DFT results

Compound; Symmetry; System; experimental value; Method; Computed bandgap energy [eV]
strontium oxide; P63/mmc, hexagonal; -1% isotropic strain within the (11-20) plane; unstrained SrO (Fm-3m): band gap 5.7 eV; DD-r²SCANH; 5.50
NbW2; Fd-3m, cubic; constrained to the ZrW2 lattice; -; SCAN; 0.00
PbHg2ZnSe4; R3m, rhombohedral; constrained to the PbHg2ZnS4 lattice; -; HSE; 1.27
Ta2Nb2Ru5; Immm, orthorhombic; -; -; HSE; 0.00
PdPtNiTe6; P312; -; -; HSE; 0.00
SrAsH; R3m; +0.75% biaxial strain in the (0001) plane; -; vdW-DF-cx; 0.65
Ac2HfN2S2; I4/mmm, tetragonal; under uniaxial strain of +1.5% in the [001] direction; -; DD-r²SCANH; 2.10
Rh2O3(II)-type iron(III) oxide; Pbcn, orthorhombic; under uniaxial strain of +1% in the [100] direction; unstrained Fe2O3 (R-3c): band gap 2.3 eV (approximate); HSE; 2.22